crystal & symmetry & system & method & remark & result & lab value \\
\hline
CoCl2 & - & sheet, +2% uniaxial strain along a shortest lattice vector & LDA (VWN)+U & - & largest spin moment on one atom 2.664 μB & - \\
6H-SiC & P6$_3$mc & initial structure: P63mc, variant 1 & PBEsol & - & density 3.216 g/cm³; mean distance to the nearest neighbour 1.886 Å; lattice constant a 3.081 Å; lattice constant c 15.12 Å; shortest distance from Si to another atom 1.885 Å & density 3.2 g/cm³ (α (6H)), a = 3.081, c = 15.11 Å (6H, ceramic, X-ray diffraction) \\
L10 TiGa & - & - & PBEsol & without LO-TO splitting & highest zone-center phonon frequency 272 cm-1 & - \\
Bi-I & - & +1.5% (0001) biaxial strain & PET-MAD-S 1.6 (machine-learned potential) & - & lowest optical phonon at the zone centre (negative if imaginary) 79.37 cm⁻¹ & - \\
lead strontium hafnium oxide (PbSrHf2O6) & Pmm2 & lattice parameters set to BaSrHf2O6 values & PBEsol & - & calculated band gap 3.1 eV & - \\
Ag5 In3 O4 & C2/m & - & PBE & - & volume 20 Å³/atom & - \\
Nb1 O8 Sc2 Ta1 & P2 & - & r2SCAN & - & formation energy -3.5 eV/atom & - \\
cubic SrTiO3 & Pm-3m & at 2 GPa & PBE & - & mean electron effective mass 0.54 m_e & SrTiO3 (Pm-3m): electron mass 1.8 mₑ (roughly, a density-of-states mass, at light doping, below 9 K, from the electronic specific heat, on Nb-doped single crystals) \\
W2In2BC & Amm2 & - & PBEsol & - & density of states within about 0.2 eV of the Fermi level 0.470 states/eV per atom & - \\
Co8 Ni1 Ru1 & P3m1 & - & WC & - & density of states within about 0.2 eV of the Fermi level 0.963 states/eV per atom; spin polarisation near the Fermi level -44.17 %; largest spin moment on one atom 1.706 μB & - \\
Cd2 F6 Hg1 & Immm & - & SevenNet-l3i5 (machine-learned potential) & - & volume 14 Å³/atom & - \\
Cu5 S4 Te1 & Cm & - & PBEsol & - & density 5.281 g/cm³; mean distance to the nearest neighbour 2.238 Å; lattice constant a 6.347 Å; lattice constant b 3.687 Å; lattice constant c 15.54 Å; β of the conventional cell 97.35 ° & - \\
zincblende AlAs & - & - & GFN1-xTB (tight binding) & - & Vickers hardness (empirical estimate) 4.157 GPa; longitudinal speed of sound in a polycrystal 5.151 km/s; transverse speed of sound in a polycrystal 2.656 km/s; elastic Debye temperature 317.5 K & hardness 505 kgf/mm² (zincblende), longitudinal speed of sound 5.7 km/s (approximate, derived from GaAs/AlAs superlattice line frequencies with elastic model, along growth axis, Raman folded acoustic phonons), Debye temperature 417 K (sphalerite) \\
Cu1 F6 Fe2 & P4$_2$/mnm & - & r2SCAN & - & net magnetic moment 0.0 μB/atom & - \\
Si5GeN8 & Pm & -0.8% biaxial strain in the (100) plane & SevenNet-l3i5 (machine-learned potential) & - & energy relative to the unstrained cell 1.883 meV/atom; mean in-plane stress, positive in tension -3.438 GPa & - \\
Hf2 Nb1 O8 Zr1 & Amm2 & (010) plane strained biaxially by +1%, remaining dimensions unchanged & PBEsol & doubtful: the average over energy may be far from the value at the Fermi level itself, and can even change the other way & density of states within about 0.4 eV of the Fermi level 0.301 states/eV per atom & - \\
Pt2 S6 Sn1 & - & freestanding sheet, at the lattice parameters of SnPt$_2$Se$_6$ & PBE & - & ionization energy 6.4 eV & - \\
Al1 N2 Sc1 & R3m & (10$\bar{1}$0) plane strained biaxially by +1.5%, remaining dimensions unchanged & PET-OMat-S (machine-learned potential) & - & energy relative to the unstrained cell 6.619 meV/atom; mean in-plane stress, positive in tension 5.360 GPa & - \\
Eu1 Ge2 Ni2 & I4/mmm & -1% axial strain in the [110] direction & PBE & doubtful & density of states within about 0.2 eV of the Fermi level 1.318 states/eV per atom; spin polarisation near the Fermi level 45.44 % & - \\
InAl2P2Sb & P3m1 & - & PBEsol & without LO-TO splitting & highest zone-center phonon frequency 420 cm-1 & - \\
Al1 Ga1 Sb2 & R3m & (0001) plane strained biaxially by +1.5%, remaining dimensions unchanged & PBE & - & energy relative to the unstrained cell 4.520 meV/atom; mean in-plane stress, positive in tension 1.608 GPa & - \\
LiMnPO4 & Fdd2 & - & PW91 & not the ground state & volume 11 Å³/atom & LiMnPO4 (Pnma): volume 10.81 Å³/atom (diffraction) \\
InAlO3 & P63/mmc & on the lattice of InGaO3 & MACE-MPA-0 (machine-learned potential) & - & shear modulus (Hill average) 78.25 GPa; Young's modulus (Hill average) 196.2 GPa; elastic constant C11 220.2 GPa; elastic constant C12 92.60 GPa; elastic constant C13 86.03 GPa; elastic constant C33 224.7 GPa & - \\
hcp Ru & P6$_3$/mmc & - & WC & - & density of states within about 0.2 eV of the Fermi level 0.782 states/eV per atom; mean Fermi velocity 6.913 10⁵ m/s & - \\
Al2 As1 P1 & R3m & -0.75% (0001) biaxial strain & PBE & - & lattice constant a 3.942 Å; lattice constant c 19.54 Å; density 3.029 g/cm³; mean distance to the nearest neighbour 2.403 Å; shortest distance from As to its first shell of neighbours 2.441 Å; longest distance from As to its first shell of neighbours 2.476 Å & - \\
K1 O6 Ti2 Y1 & P4/mmm & - & WC & - & calculated smallest direct gap 2.026 eV & - \\
Ba2 S3 & I4$_1$md & +4.5% axial strain along [001] at fixed cross-section & vdW-DF-cx & - & mean electron effective mass 0.60 m_e & - \\
Ge1 Sb2 Se1 Te3 & R3m & -1% (0001) biaxial strain & rVV10 & - & lattice constant a 4.246 Å; lattice constant c 41.72 Å; density 5.948 g/cm³; mean distance to the nearest neighbour 2.962 Å; shortest distance from Sb to its first shell of neighbours 2.871 Å; longest distance from Sb to its first shell of neighbours 3.223 Å & - \\
Rb2PtH6 & Fm-3m & on the lattice of Cs2PtH6 & RPBE & - & mean electronic relative permittivity 2.506; long-wavelength refractive index (mean over directions) 1.583; birefringence (extraordinary less ordinary index) 0.000 & - \\
As3 B1 Ga2 & P3m1 & (0001) plane strained biaxially by +2%, remaining dimensions unchanged & PBE & - & lowest optical phonon at the zone centre (negative if imaginary) 56.91 cm⁻¹ & - \\
α-Li$_3$N & - & +1% axial strain along [0001] at fixed cross-section & BLYP & - & energy relative to the unstrained cell 0.464 meV/atom; uniaxial stress, positive in tension 1.392 GPa & - \\
Ga1 Sb2 Tl1 & P$\bar{4}$m2 & - & PBEsol & without LO-TO splitting & highest zone-center phonon frequency 195 cm-1 & - \\